DFT results

Crystal	Symmetry	Method	Density [g/cm³]	Mean distance to the nearest neighbour [Å]	Lattice constant a [Å]	Lattice constant c [Å]	Mean distance from the Te site to its 4 nearest neighbours [Å]	experiment
chalcopyrite copper gallium ditelluride	#122	PBEsol	6.016	2.568	5.988	11.96	2.593	density 5.99 g/cm³ (chalcopyrite), a = 6.024, c = 11.924 Å (X-ray diffraction)